formula & space group & case & functional & calculated VBM–CBM gap [eV] & measured \\
\hline
ordered Cd0.5Zn0.5Se & P3m1, #156 & - & PW91 & 0.75 & Cd0.5Zn0.5Se (alloy, F-43m): band gap 2.1 eV (experimental value quoted from Adachi's 2009 compilation) \\
Hf2TiSiO8 & I-4m2, #119 & - & GW (G0W0 from PBE) & 5.97 & - \\
PdNiGeSi & P21, #4 & (001) surface, 16.7 Å thick & r²SCAN & 0.00 & - \\
m-HfO2 & - & (010) surface, 7.7 Å thick & HSE06@PBE & 3.35 & bulk HfO2 (monoclinic, P21/c): band gap 5.8 eV \\
MgSiO3 & R3c, #161 & - & r²SCAN & 6.44 & MgSiO3 (enstatite, Pbca): band gap 8.8 eV (300 K, normal-incidence specular reflectance) \\
GaAlAsSb & P3m1, #156 & (11-20) surface, 8.4 Å thick & GGA-PBEsol & 1.14 & - \\
SnGe2S2Te & P3m1, #156 & - & GGA-PBE & 0.42 & - \\
Ge2NBr & Pmn21, #31 & 2D sheet, 2-layer stack & optB88-vdW & 1.08 & - \\